When the mercury cadmium sulfide HgCdS₂ (No. 8) is calculated with Stillinger-Weber (force field), the lowest q = 0 optical phonon frequency ν_opt (minus sign if imaginary) is 64.98 cm⁻¹. We ran PBEsol on Sr2PdCuP2 (P-6m2) and found that its lowest q = 0 optical phonon frequency ν_opt (minus sign if imaginary) is 85.57 cm⁻¹. Experiment gives MoSe2 (P63/mmc) a thermal conductivity of 2.5 W/(m K) (along c, 295 K, time-domain thermoreflectance) and a thermal conductivity of 30 W/(m K) (in the basal plane, 295 K, frequency-domain magneto-optical Kerr effect). When 3R-MoSe2 (R3m) is calculated with rev-vdW-DF2, the lowest q = 0 optical phonon frequency ν_opt (minus sign if imaginary) is 165.0 cm⁻¹, the mean phonon thermal conductivity κph at a temperature of 300 K is 29.20 W/m·K, the phonon thermal conductivity κph in the plane normal to c at room temperature is 42.33 W/m·K, the lattice thermal conductivity κL along c at room temperature is 2.924 W/m·K and the average lattice thermal conductivity of the isotopically pure crystal at room temperature is 31.81 W/m·K. When the potassium calcium cadmium antimonide K₂CaCdSb₂ (No. 115) ([100] axis strained uniaxially by +1.2%) is calculated with r2SCAN, the lowest q = 0 optical phonon frequency ν_opt (minus sign if imaginary) is 71.61 cm⁻¹.